First-principles data

crystal & space group & functional & V_0 (RPA) [A^3/atom] & experiment \\
\hline
Zn2Sr & Imma & the RPA on the volume (on r²SCAN's orbitals) & 23.35 & volume = 24.28 Å³/atom (diffraction) \\